tungstenite (WS2) [P6_3/mmc], 2D sheet, 5-layer by DFT (LDA) → CBM depth below vacuum 4.4 eV [lab value: WS2 (R3m): electron affinity = 3.62 eV (film, 1 layer, inverse photoemission with UPS)]
ordered Ge0.2Si0.8 [Cm], neutral vacant Ge site (site 2 of 2), 30-atom simulation cell by DFT-PBE → average outward displacement of the defect's nearest neighbors -0.346 angstrom, largest atomic shift in the host crystal 0.523 angstrom
Sn3WO8 [Immm] by DFT-r2SCAN → E_f -1.8 eV atom⁻¹
ordered CdS0.5Te0.5 [R3m], neutral vacant Cd site (next to 1 S and 3 Te), 28-atom supercell, referenced to the pure elements by DFT-r2SCAN (remark: doubtful: it includes the strain energy of another functional's geometry) → defect formation enthalpy ΔH_f 2.0 eV